Co2P2O7 (cobalt pyrophosphate) (space group P21/c), (010) facet, 9.7 Å film / r²SCAN (remark: not the ground state) / largest spin moment on one atom: 2.648 μB
CaInVF6 (space group P312), neutral Li in an interstitial position, 27-atom cell / GGA-PBEsol / largest spin moment on one atom: 1.873 μB
RbCr5S8 (space group C2/m) / HSE / largest spin moment on one atom: 3.044 μB
Mg3MnO4 (space group I4/mmm), (100) surface, 6.4 Å film / r2SCAN+rVV10 (remark: not the ground state) / largest spin moment on one atom: 4.315 μB
K4RhO5 (space group I4) / GGA-PBEsol / largest spin moment on one atom: 1.178 μB
Cs2AuMnBr6 (space group I4/mmm) / r2SCAN+SOC / largest spin moment on one atom: 3.998 μB / largest orbital moment on one atom, in size: 0.030 μB
KFeMo2O8 (space group P-3), neutral Mo vacancy, 36-atom cell / r²SCAN / largest spin moment on one atom: 4.023 μB
HfNb2Cr2N5 (space group R3m), Mo dopant on a Cr site (site 1 of 2), 1 in 8 / HSE / largest spin moment on one atom: 2.532 μB
MnSnS4 (space group P2/m), sheet, 2 layers / r2SCAN+rVV10 / largest spin moment on one atom: 3.279 μB
VNbO4 (space group C2/m) / r²SCAN / largest spin moment on one atom: 1.542 μB
CdNiF4 (space group Cmmm), (010) surface, 10.4 Å film / r²SCAN / largest spin moment on one atom: 1.756 μB
1T-VS2 (space group P-3m1) / HSE03 / largest spin moment on one atom: 1.203 μB
GaAl2As2Sb (space group P1), neutral Ga-on-As antisite (site 2 of 4), 48-atom cell / DD-r2SCANH / largest spin moment on one atom: 0.172 μB
CrHfCN (space group P4/mmm) / HISS / largest spin moment on one atom: 2.676 μB
Ca2CuFeO3S (space group P4/nmm) / HISS / largest spin moment on one atom: 4.090 μB [expt.: Ca2CuFeO3S (P-42m): ordered moment = 3.78 μB (for Fe, 8 K, neutron powder diffraction)]
MgMnTeSe (space group Pmm2) / CAM-B3LYP / largest spin moment on one atom: 4.478 μB